r²SCAN run on tetragonal V3Fe5Zn2 (P4/nmm, No. 129) finished: formation enthalpy = -0.09 eV atom⁻¹
r²SCAN run on Tl2Ge2S5 (C2/c) finished: net magnetization = 0.00 μB/atom
r²SCAN+rVV10 run on monoclinic WRh3As5 (P21/m, No. 11) finished: volume = 17.0 Å³/atom
r²SCAN+rVV10 run on hexagonal Ni2TeS (P-6m2, No. 187) finished: maximum on-site magnetic moment = 1.01 Bohr magnetons, saturation magnetization = 0.00 T, abs((N_↑ − N_↓)/(N_↑ + N_↓)) at EF = 0.00 %, magnetic energy difference ΔE = E_other − EFM (lowest-energy other order) = -89 meV per magnetic atom
r²SCAN+rVV10 run on triclinic Y2SbO5 (P-1, No. 2) finished: volume = 13.8 Å³/atom
r²SCAN run on tetragonal SrCoN (P42/mmc, No. 131) finished: density = 5.26 g/cm³, energy above the lowest-energy combination of other phases = 10 meV atom⁻¹, cohesion energy = 4.35 eV atom⁻¹, N(EF) = 0.06 per eV per atom
r²SCAN run on rhombohedral Ni8Ga7Ge (R3, No. 146), (01-12) facet, no spin finished: γ_surf = 1.52 J/m²
r²SCAN+rVV10 run on triclinic PdTe4 (P1, No. 1) finished: volume = 29.5 Å³/atom
r²SCAN run on La2O3 (I-43d) finished: volume = 15.9 Å³/atom; vs expt.: La2O3 (Ia-3): volume = 18.62 Å³/atom (diffraction)
r²SCAN run on triclinic Al2V2O7 (P-1, No. 2) finished: calculated E_gap = 0.27 eV
r²SCAN+rVV10 run on hexagonal MgO (magnesia) (P63/mmc, No. 194) finished: formation enthalpy = -2.98 eV atom⁻¹; vs expt.: MgO (NaCl type, Fm-3m): formation enthalpy = -601.7 kJ/mol (298 K)
r²SCAN run on tetragonal AgCuAl2S4 (I-4, No. 82), (121) facet finished: γ_surf = 0.70 J/m²
r²SCAN run on cubic Fe12ThO20 (F23, No. 196) finished: energy gain of noncollinear order over the lowest collinear state = 8.0 meV per magnetic atom, non-collinear energy gain ΔE at fixed cell and atomic positions = 16.3 meV per magnetic atom, noncoplanar energy gain ΔE vs. the lowest collinear or coplanar spin arrangement = 6.8 meV per magnetic atom, energy gain ΔE of the lowest spin order identified, collinear or noncollinear, vs. the candidate's own order = 9.3 meV per magnetic atom, ∠(Si, Sj) for the closest spins that are neither parallel nor antiparallel = 115 degrees, net moment per magnetic atom from an unconstrained noncollinear calculation = 0.00 Bohr magnetons
r²SCAN+U run on NaCa5Ni4O12 (C2) finished: net magnetization = 0.23 μB/atom
BEEF-vdW against the same mixture relaxed again run on BeGa2SiN4 (Pc), compare: mixture finished: BEEF-vdW decomposition energy ΔEd (compound minus competing-phase mixture) = 21 meV atom⁻¹
r²SCAN run on TaNbMn4Sn2 (P4/mmm) finished: net magnetization = 1.36 μB/atom